At the HSE06 level, a cubic HgTe(110) slab [F-43m] (d_slab = 7.0 Å) shows a calculated band gap of 1.33 eV. As measured, bulk HgTe (F-43m) has a band gap of 0 eV (a semimetal, at an unstated temperature). At the HSE06 level, an orthorhombic PdSSe(100) slab [Pca2_1] (d_slab = 11.4 Å) shows a calculated band gap of 0.00 eV. In experiments on bulk PdSSe (PdS2 type), the band gap is 0.65 eV. According to PBE, orthorhombic AsAuNa2 [Cmcm] has a calculated band gap of 0.37 eV. According to PBE0@PBE, monoclinic GeHfN4Si [Cm] has a calculated band gap of 3.67 eV. According to PBE, MgSiP2 [Pna21] has a calculated band gap of 1.83 eV. As measured, MgSiP2 (chalcopyrite, I-42d) has a band gap of 2.34 eV (UV-vis-NIR transmittance). According to HSE06@PBE, a wurtzite CSi(11-20) slab (9.2 Å thick hydrogen-passivated film) has a calculated band gap of 3.82 eV. Experiment gives bulk CSi (2H, P63mc) a band gap of 3.2 eV. According to HSE06@PBE, a nanosheet of triclinic As2S3 [P-1] (1L) has a calculated band gap of 3.14 eV. Experiment gives bulk As2S3 (amorphous) an optical gap of 2.34 eV (optical absorption). According to HSEsol, the (11-20) surface of Ga3SbAs2 [P3m1] (4.2 Å film) has a calculated band gap of 1.87 eV. At the PW91 level, a β-N4Si3(0001) slab (d_slab = 7.3 Å) shows a calculated band gap of 1.84 eV. When bulk N4Si3 (cubic spinel, Fd-3m) is measured, the band gap is 4.8 eV (powder, soft X-ray absorption and emission spectroscopy). According to PBEsol, a nanosheet of 3R-Se2Ta [R3m] (number of layers: 4) has a calculated band gap of 0.00 eV. Experiment gives bulk Se2Ta (R3m) a band gap of 0 eV (a metal, no gap). At the PBE0@PBE level, orthorhombic CdClCs2F3 [Immm] shows a calculated band gap of 5.98 eV. At the r2SCAN level, an orthorhombic AgCa(001) slab [Cmcm] (d_slab = 13.7 Å) shows a calculated band gap of 0.00 eV. At the LDA level, an orthorhombic ordered SrCaSi0.5Ge0.5(100) slab [Pmn2_1] (d_slab = 7.4 Å) (remark: doubtful: the gap is so narrow that the bands may be crossed or inverted) shows a calculated band gap of 0.02 eV. According to HSE03, a chalcopyrite AlCuSe2(110) slab [I-42d] (d_slab = 5.9 Å) has a calculated band gap of 1.31 eV. When bulk AlCuSe2 (chalcopyrite, I-42d) is measured, the band gap is 2.67 eV. At the PBE level, a (010) slab of ordered PtGe0.5Si0.5 (≈12-Å-thick layer with the outermost Ge substituted by Pd, indices in the ordered crystal's lattice basis) shows a calculated band gap of 0.00 eV. According to PBEsol, the (100) surface of LaPtNiSi2 [I4mm] (6.3 Å film) has a calculated band gap of 0.00 eV.